Calculated properties

According to rev-vdW-DF2, neutral v_{K} in Hf1 K2 O6 Ta1 (Fm-3m) (40-site supercell) has an electronic DOS in a window of about ±0.4 eV centered on the Fermi energy of 0.524 states/eV per atom.
At the DFT (LDA) level, Cd2 Mg3 Se9 Zn4 (Cm) (remark: doubtful: it includes the strain energy of another functional's geometry) shows an E_form of -0.8 eV per atom.
At the GAM level, Si1 Ta1 Zr1 (I4/mmm) shows an electronic DOS in a window of about ±0.2 eV centered on the Fermi energy of 0.461 states/eV per atom.
According to DFT (r2SCAN), Al2 Ge2 O7 (C2/c) has an average volume per atom of 11 Å^3/atom. When it is measured, the volume is 11.39 Å³/atom (diffraction).
According to PET-OMat-S (machine-learned potential), the (110) surface of Ca2Pd3 (Cmce) (7.0 Å film) has a surface formation energy of 1.0 J/m².
According to DFT-PBEsol, K2 O6 Os1 Ru1 (R-3m) has an electronic DOS in a window of about ±0.4 eV centered on the Fermi energy of 0.626 states/eV per atom and a largest local spin magnetic moment μ_spin of 0.445 Bohr magnetons.
According to EAM (force field), the (110) surface of TiMo2 (I4/mmm) (11.0 Å film) has a surface formation energy of 1.9 J/m².
At the DFT-PBEsol level, a (001) slab of Mo5 V2 (C2/m) (t_film = 13.6 Å) shows a vacuum work function of 3.8 eV.
According to PET-MAD-S 1.6 (machine-learned potential), Pd1 Ti2 Zn1 (I4/mmm) has an E_form of -0.4 eV per atom.
According to hybrid DFT (HSE06), a neutral Li interstitial in Li2BaMnV2O8 (P-3) (42-atom cell, from the pure elements) has a ΔEf of -0.3 eV.
According to optB88-vdW, Sn_{Sb} in I1 Po1 Sb1 (C2/m) (1 of 12 replaced) (remark: doubtful: it includes the strain energy of another functional's geometry) has a substitution energy E_sub of 0.0 eV.
According to rVV10, a 2D form of ordered HfS1.5Se0.5 (Pm) (1-layer-thick film) has an electron affinity (EA) of 5.1 eV.